DFT results

crystal	method	Fe spin magnetic moment m_s [μB]	experimental value
delafossite cuprous ferrite	HSEsol	4.03	ordered moment = 4.4 μB (for Fe, by neutron diffraction)